ordered Cd0.5Hg0.5Te (P3m1, trigonal) by LDA -> atomic volume 33.8 Å3/atom
Mn2Cu3 (C2/m, monoclinic), +1% biaxial strain in the (001) plane by MACE-MPA-0 (machine-learned potential) -> atomic volume 12.9 Å3/atom
ordered Hf0.5Zr0.5N (P-6m2, hexagonal), +1.5% biaxial strain in the (10-10) plane by PBEsol -> atomic volume 11.8 Å3/atom
tetragonal LaC2 by PBEsol -> atomic volume 16.5 Å3/atom [experiment: volume 16.95 Å³/atom (diffraction)]
spinel MgTi2O4, at 2.5 GPa by SCAN -> atomic volume 10.6 Å3/atom
ordered Sr0.5Ca0.5ZrO3 (P4/mmm, tetragonal) by MACE-MPA-0 (machine-learned potential) -> atomic volume 14.6 Å3/atom
InVP2Cl2 (Cm, monoclinic) by PBE+D3(BJ) -> atomic volume 23.6 Å3/atom
B11 TiCu, at 2 GPa by EAM (force field) -> atomic volume 14.6 Å3/atom [experiment: TiCu (P4/nmm) at ambient pressure: volume 14.22 Å³/atom (diffraction)]
Ga2AlAs3 (P3m1, trigonal), +1.5% biaxial strain in the (0001) plane by GFN1-xTB (tight binding) -> atomic volume 23.7 Å3/atom
ZrSi3O8 (Cmmm, orthorhombic) by rigid-ion Morse (force field) -> atomic volume 9.4 Å3/atom
wurtzite AgBr by GFN1-xTB (tight binding) -> atomic volume 31.6 Å3/atom [experiment: AgBr (Fm-3m): volume 24.04 Å³/atom (diffraction)]
Ba2SrTi3O9 (P4mm, tetragonal), -0.8% biaxial strain in the (001) plane by PBE -> atomic volume 13.0 Å3/atom
tsumoite (BiTe), -3% biaxial strain in the (0001) plane by PBE+D3(BJ) -> atomic volume 32.6 Å3/atom [experiment: unstrained BiTe (P-3m1): volume 33.89 Å³/atom (diffraction)]
Cd2TiSnO6 (R3, rhombohedral) by PET-MAD-S 1.6 (machine-learned potential) -> atomic volume 12.4 Å3/atom
wurtzite GaAs (P63mc) by PBEsol -> atomic volume 23.2 Å3/atom [experiment: GaAs (F-43m): volume 22.59 Å³/atom (diffraction)]
bütschliite K2CaC2O6, -1% biaxial strain in the (10-10) plane by MACE-MPA-0 (machine-learned potential) -> atomic volume 14.4 Å3/atom [experiment: unstrained K2CaC2O6 (R-3m): volume 13.80 Å³/atom (diffraction)]
Sn3PtSe8 (P-3m1, trigonal) by rev-vdW-DF2 -> atomic volume 24.7 Å3/atom
SiO2 (C222_1, orthorhombic), +1% biaxial strain in the (001) plane by BKS (force field) -> atomic volume 15.1 Å3/atom [experiment: unstrained SiO2 (C2221): volume 15.08 Å³/atom (diffraction)]
Hf2Ni3Si4 (Cmce) by r²SCAN -> atomic volume 13.2 Å3/atom
rock salt CrN by LDA (remark: not the ground state) -> atomic volume 8.1 Å3/atom [experiment: volume 8.92 Å³/atom (diffraction)]
BiSbTe3 (R3m, rhombohedral) by LDA -> atomic volume 31.4 Å3/atom
ordered Ba0.5Sr0.5TiO3 (R3m, rhombohedral) by LDA -> atomic volume 11.9 Å3/atom
HfSnGe2O8 (Cmm2, orthorhombic), +2.25% biaxial strain in the (001) plane by LDA -> atomic volume 10.9 Å3/atom
SrFe2P4O14 (P-1), +1.5% biaxial strain in the (001) plane by MACE-MPA-0 (machine-learned potential) (remark: not the ground state) -> atomic volume 13.1 Å3/atom [experiment: unstrained SrFe2P4O14 (P-1): volume 12.15 Å³/atom (298 K, diffraction)]
KNO3 (Pmmn, orthorhombic), started as P21/m by PBE -> atomic volume 14.8 Å3/atom [experiment: KNO3 (R3m): volume 15.04 Å³/atom (123 K, diffraction)]
LiBiO3 (R32, rhombohedral) by SevenNet-l3i5 (machine-learned potential) -> atomic volume 12.4 Å3/atom
SrCa2F6 (P-3m1, trigonal) by PBE -> atomic volume 15.1 Å3/atom
Tl2PbZnBr6 (P4/mmm, tetragonal), at 1.5 GPa by SevenNet-0 (machine-learned potential) -> atomic volume 34.2 Å3/atom
NdCo3Sn6 (Pmmn) by PBE -> atomic volume 20.4 Å3/atom
ordered W0.5Mo0.5O3 (P2_1/m, monoclinic), -2.4% uniaxial strain along [010] by rev-vdW-DF2 -> atomic volume 12.8 Å3/atom
SnGeSiN4 (Cm), +1% biaxial strain in the (001) plane by PBEsol -> atomic volume 10.6 Å3/atom
ZrMoMn (Amm2) by PBE -> atomic volume 16.5 Å3/atom